First-principles data

Zn2Ni3W (No. 123)
functional: PET-OMat-S (machine-learned potential)
atomic volume: 12 Å³/atom

C (Fd-3m), -3% biaxial strain in the (110) plane
functional: hybrid DFT (HSE06)
theoretical band gap: 4.9 eV
lab value: C (diamond, Fd-3m): band gap = 5.47 eV (undoped)

Sr3PBr3 (No. 221)
functional: SG4
minimum optical phonon frequency ω_min at the Γ point (imaginary modes negative): 27.21 1/cm
average ε_∞: 4.867
orientationally averaged refractive index in the long-wavelength limit: 2.206
refractive index difference n_e − n_o: 0.000

TlCuPtMg (No. 216)
functional: DFT (r2SCAN)
atomic volume: 17 Å³/atom

WAl (P4/nmm)
functional: GW (G0W0 from PBEsol)
electronic density of states near the Fermi level (within about 0.2 eV): 0.448 states/eV per atom
average Fermi velocity: 4.765 10⁵ m/s

K2Na2MgZn3P4 (Fmm2)
functional: DFT (r2SCAN)
static dielectric constant: 14

anti-NiAs-type MoH
functional: DFT (r2SCAN)
cell parameter a: 2.910 Å
lattice constant c: 4.749 Å
density ρ: 9.244 g/cm3
mean nearest-neighbour distance: 2.057 Å
mean interatomic distance between molybdenum and its 6 nearest neighbouring atoms: 2.057 Å

Cu2Ba2O3 (No. 12)
functional: DFT-PBEsol
conduction-band effective mass: 0.87 m₀

Hf2ZrN (Cmmm), +2.4% uniaxial strain along [010], other dimensions held
functional: rMS-RPBEl
electronic density of states near the Fermi level (within about 0.2 eV): 0.452 states/eV per atom
average Fermi velocity: 3.848 10⁵ m/s
energy difference ΔE with respect to the unstrained lattice: 7.336 meV per atom
applied uniaxial stress (σ > 0 for tension): 5.586 GPa

Al2S2Se (Imm2)
functional: DFT (r2SCAN)
conduction-band effective mass: 0.40 m₀

Cs4BaSr3Bi4 (I-42m), +1.6% biaxial strain in the (001) plane
functional: DFT-PBEsol
theoretical minimum direct band gap: 0.704 eV

SnS2 (Pbcn)
functional: MACE-MPA-0 (machine-learned potential)
remark: without LO-TO splitting
ω_max(Γ): 298 1/cm
lab value: SnS2 (P-3m1): highest zone-centre phonon = 339 cm⁻¹ (single crystal, room-temperature far-infrared reflectivity)

CsCl3 (No. 166)
functional: r2SCAN+D3(BJ)-ATM
static dielectric constant: 8

In2Ba2O5 (No. 123)
functional: DFT-PBEsol
polycrystalline shear modulus in the Voigt-Reuss-Hill approximation: 28.66 GPa
E_Hill: 78.80 GPa
C11: 160.1 GPa
C12: 151.5 GPa
C13: 59.08 GPa

Zn3CdSSe2Te (P1), +0.8% uniaxial strain along [001]
functional: Stillinger-Weber (force field)
energy difference ΔE with respect to the unstrained lattice: 0.431 meV per atom
applied uniaxial stress (σ > 0 for tension): 0.700 GPa

Cs2Ba2BiSb (P-4m2)
functional: DFT (r2SCAN)
atomic volume: 54 Å³/atom

Rh2Ru4NbTa (No. 123)
functional: DFT-PBEsol
minimum optical phonon frequency ω_min at the Γ point (imaginary modes negative): 117.4 1/cm
e-ph resistivity at 300 K (I ∥ ab): 11.77 uOhm cm
c-axis ρ_e-ph at 300 K: 12.07 uOhm cm
electron-phonon coupling parameter: 0.549
conduction-electron mean free path at 300 K: 6.726 nm

Al3InSnO8 (Cm)
functional: DFT (r2SCAN)
Γ-point frequency of the computational cell's topmost phonon branch: 855.6 1/cm
mixing enthalpy with respect to C2/m In4SnO8 and C2/m Al4SnO8: 14.37 meV per atom

BaNa4P2 (No. 166)
functional: DFT-PBEsol
atomic volume: 25 Å³/atom

Al2Au2Y (No. 139)
functional: r2SCAN+SOC
atomic volume: 20 Å³/atom

Au2Rb4HCl (No. 10)
functional: hybrid DFT (HSE06)
density ρ: 4.127 g/cm3
mean nearest-neighbour distance: 3.307 Å
cell parameter a: 8.213 Å
unit-cell edge length b: 4.744 Å
lattice constant c: 8.429 Å
interaxial angle β in the conventional cell: 108.9 deg

AlCsSi (No. 187)
functional: RPA@r2SCAN
E_form: -0.1 eV atom⁻¹

ZrAg2MgSe4 (No. 121)
functional: DFT-PBEsol
remark: without LO-TO splitting
ω_max(Γ): 263 1/cm

Mg3BeTe2S2 (No. 8)
functional: DFT (r2SCAN)
average ε_∞: 4.880
orientationally averaged refractive index in the long-wavelength limit: 2.209